{"formula": "LuNiO3", "sg": "Cmc21", "xc": "r²SCAN", "shear modulus μ [GPa]": 72, "Young's modulus (Y) [GPa]": 189}
{"formula": "Fe6Cd4Te13", "sg": "I-43m, #217", "xc": "HSE", "theoretical bandgap [eV]": 1.18}
{"formula": "ZrGaBiO5", "sg": "C2, #5", "case": "NSP calculation", "xc": "r2SCAN+rVV10", "enthalpy of formation [eV/atom]": -2.51}
{"formula": "Ga2RuTi3Ge3", "sg": "P63/mcm, #193", "xc": "r²SCAN", "theoretical bandgap [eV]": 0.00}
{"formula": "D022 VPd3", "sg": "I4/mmm", "xc": "r²SCAN", "compression modulus [GPa]": 185, "lab value": "VPd3 (alloy, Fm-3m): bulk modulus 179.7 GPa (ultrasonic sound velocities at 10 MHz)"}
{"formula": "Zn4HfN4", "sg": "I213", "xc": "r²SCAN", "density [g/cm3]": 7.31, "energy relative to competing phases [meV/atom]": 84, "cohesive energy Ec [eV/atom]": 3.94}
{"formula": "Mn3O6S", "sg": "R3, #146", "xc": "r2SCAN+U", "theoretical smallest valence-to-conduction band separation at the same k-point [eV]": 2.66}
{"formula": "Rh2V3", "sg": "I4/mmm, #139", "xc": "r²SCAN", "enthalpy of formation [eV/atom]": -0.33}
{"formula": "A15 Nb3Te", "xc": "r²SCAN", "density [g/cm3]": 9.22, "energy relative to competing phases [meV/atom]": 29, "cohesive energy Ec [eV/atom]": 5.62, "D(EF) [per eV per atom]": 0.51}
{"formula": "Zr5Al3C2", "sg": "Pmmn", "xc": "r²SCAN", "enthalpy of formation [eV/atom]": -0.68}
{"formula": "SrGe2Si2O7", "sg": "R-3, #148", "xc": "r²SCAN", "density [g/cm3]": 3.90, "energy relative to competing phases [meV/atom]": 11, "cohesive energy Ec [eV/atom]": 5.79}
{"formula": "TaInO", "sg": "R-3m, #166", "xc": "r²SCAN", "net magnetic moment μ [μB/atom]": 0.00}